At the DFT-PBE level, the indium sodium oxide InNaO (P4/mmm, No. 123) shows a volume of 17.7 Å³/atom.
According to DFT-PBEsol, the lutetium gallium aluminum oxide Lu2GaAlO6 (R3, No. 146) has a bulk modulus of 187 GPa.
According to SevenNet-0+D3(BJ) (machine-learned potential), a 2D sheet of HfSe2 (hafnium(IV) selenide) (in-plane εxx = εyy = +0.8%) has an energy relative to the unstrained cell of 1.077 meV/atom and a mean in-plane stress, positive in tension of 0.531 N/m.
At the PET-OMat-S (machine-learned potential) level, ZnIn2Te4 (zinc indium telluride) (I-4, No. 82) shows a volume of 35.3 Å³/atom.
At the DFT-PBE level, HfGe2NbO8 (C222, No. 21) (uniaxial strain ε = -2.4% along [010]) shows a longest distance from O to its first shell of neighbours of 2.116 Å and a mean transverse strain of 0.661 %.
According to DFT-r2SCAN, Sc3YIn2Al3N9 (P31m, No. 157) has a calculated band gap of 2.03 eV.
According to DFT-PBE, α-caesium chloride (Pm-3m, No. 221) (-1.5% (111) biaxial strain) has a lowest optical phonon at the zone centre (negative if imaginary) of 67.11 cm⁻¹ and a mean electronic relative permittivity of 2.770. Experiment gives unstrained CsCl (Pm-3m) an electronic permittivity of 2.6.
At the MACE-MPA-0 (machine-learned potential) level, AuBO2 (R-3m, No. 166) (remark: without LO-TO splitting) shows a highest zone-center phonon frequency of 654 cm-1.
According to revPBE, the Al-Ag compound AlAg (Cmmm, No. 65) has a calculated band gap of 0.00 eV.
According to DFT-PBE, BaSrTi2O6 (P4/mmm) (remark: doubtful) has a hole mass (harmonic mean over directions) of 1.129 m_e.
At the DFT (LDA) level, a 2D sheet of ordered Hf0.5Zr0.5S2 (uniaxially strained by +2.4% along a shortest lattice vector, transverse dimensions unchanged) shows a hole mass (harmonic mean over directions) of 0.239 m_e.
At the PBEsol+D3 level, Tl2Al2SSe3 (P3m1, No. 156) (uniaxial strain ε = -1.6% along [1-100]) shows a hole mass (harmonic mean over directions) of 0.388 m_e.
According to DFT (LDA), GaAl2N3 (Cm) (-2.4% uniaxial strain along [100]) has a calculated smallest direct gap of 3.261 eV. When GaAl2N3 (alloy, P63mc) is measured, the band gap is 4.87 eV (film, optical transmittance and reflectance).
At the DFT-PBE level, orthorhombic lanthanum dititanate (Cmc2_1, No. 36) (shear strain of +3% between the [001] and [100] directions) shows a mean distance to the nearest neighbour of 1.976 Å, a shortest distance from O to its first shell of neighbours of 1.777 Å and a longest distance from O to its first shell of neighbours of 2.025 Å.
At the DFT-r2SCAN level, MnTeO3F (P21/c) shows a largest spin moment on one atom of 3.760 μB.
At the DFT-HSE06 level, Pb4SnS2Te3 (C2/m) shows a calculated smallest direct gap of 0.409 eV.